Q: What does DFT-LDA give for a sheet of tetragonal BiOBr (P4/nmm) (1 layer)?
A: The E$_{vac}$ − E$_{CBM}$ is 5.04 eV.

Task: estimate the HSE03 result for a neutral Ni-on-Ce antisite in CeNiZn (P-62m) (27-atom cell).
Answer: D(E) averaged from about 0.4 eV below to about 0.4 eV above E$_F$ 1.008 states/eV per atom

Q: What does r²SCAN give for the (001) surface of ZnO (Pnma) (7.8 Å film)?
A: The ionisation energy is 5.43 eV.
In experiments on ZnO (P63mc), the ionisation energy is 7.3 eV (n-type, photoelectric emission).

Task: estimate the HSE result for MnPbTeO$_6$ (P312) (remark: not the ground state).
Answer: theoretical band gap E$_g$ 2.38 eV

Task: estimate the r²SCAN result for the (1 1 0) surface of Sc-Ru-In compound ScRuIn (I4mm) (11.8 Å film).
Answer: work function φ 4.16 eV

Q: What does r2SCAN+rVV10 give for a Ta dopant on a Ti site in zirconium titanium telluride ZrTi$_2$Te$_6$ (P$\bar{3}$1m) (1 in 6)?
A: The D(E) averaged from about 0.4 eV below to about 0.4 eV above E$_F$ is 0.440 states/eV per atom.

Task: estimate the r2SCAN+SOC result for a neutral Sn vacancy defect in Ag-Sn compound AgSn$_2$ (I4/mmm) (27-atom cell, Ag-rich).
Answer: formation energy E$_f$ 0.38 eV

Q: What does AM05 give for the (110) surface of TiCoNiCu (P4mm) (6.3 Å film) (remark: doubtful: it includes the strain energy of another functional's geometry)?
A: The surface energy per unit area is 2.46 J/m^2.

Task: estimate the r²SCAN result for KNaCdSnS$_4$ (I$\bar{4}$).
Answer: theoretical band gap E$_g$ 2.47 eV

Task: estimate the GGA-PBEsol result for ordered In$_{0.8}$Al$_{0.2}$P (I$\bar{4}$m2) (remark: doubtful).
Answer: mean clamped-ion dielectric constant 10.76 and mean long-wavelength refractive index 3.281

Q: What does HSE give for beta-YF3-type gadolinium fluoride?
A: The net magnetic moment μ is 1.75 Bohr magnetons per atom.
Experiment gives GdF3 (Pnma) a saturation moment per atom of 1.75 μB (powder, 2 K, VSM magnetometry).

Q: What does HSE give for the (0001) surface of Ni-Cu-Sn compound Ni$_2$CuSn$_4$ (R$\bar{3}$m) (8.6 Å film)?
A: The work function φ is 4.18 eV.